First-principles data

Within revPBE, BaEr2O5Zn in Pnma (remark: of the electrons alone, at long wavelengths) is found to have a refractive index of 2.12 and a birefringence of 0.0210. K6Yb3P5S20 in C2/c was studied in DFT-PBE, where its magnetic moment equals 0.1 μB/atom. Measurements on FeOCl (Pmmn) find a band gap of 1.9 eV. Within PBE0, FeOCl in Pmmn is found to have a calculated band gap of 4.0 eV. Experiment gives AlNi3 (Pm-3m) an ordered moment of 0.075 μB (cubic Cu3Au type (L1_2), for Ni, magnetisation). gamma′-AlNi3 in Pm-3m was studied in vdW-DF-cx, where its spin moment of Ni equals 0.26 μB. Experiment gives InNi2Ti (Fm-3m) a = 6.098 Å (X-ray diffraction). Within RPBE, Heusler InNi2Ti is found to have a lattice constant a of 6.184 Å. Within HSE06+D3, ZrSi2 in Cmcm is found to have a bulk modulus of 149 GPa. As measured, FeTi (Pm-3m) has a Debye temperature of 529 K (CsCl type, Mossbauer lattice temperature from 78-295 K slope, bare Fe atom mass assumed, 57Fe Mossbauer recoil-free fraction). B2 FeTi was studied in DFT (LDA), where its longitudinal speed of sound equals 7.13 km/s, its transverse speed of sound equals 3.79 km/s and its Debye temperature equals 543 K. Within rev-vdW-DF2, CrSb2 in Pnnm is found to have a formation energy of 0.1 eV/atom. As measured, MgFe2O4 (spinel, Fd-3m) has a bulk modulus of 170.5 GPa (300 K, powder XRD equation of state). MgFe2O4 in Imma was studied in LAK, where its bulk modulus equals 181 GPa. Ba3Dy2P4S16 in Pbcn (on the r2SCAN structure) was studied in PBE0 (remark: 4f levels left out), where its calculated least direct gap equals 4.14 eV. When S4Tl3V (I-43m) is measured, the band gap is 1.76 eV (cubic, photoconductivity). S4Tl3V in I-43m (r2SCAN+rVV10 optimized structure) was studied in G0W0 from r2SCAN, where its calculated band gap equals 2.9 eV. Experimentally, CoSi (P213) has a C11 of 345.3 GPa (single crystal, 300 K) and a C12 of 131.3 GPa (single crystal, 300 K). Within revPBE+D3, B20 CoSi in P213 is found to have an isotropic shear modulus of 141 GPa, an isotropic Young's modulus of 357 GPa, an isotropic Poisson's ratio of 0.265, an elastic constant C11 of 442 GPa, an elastic constant C12 of 160 GPa and an elastic constant C13 of 160 GPa.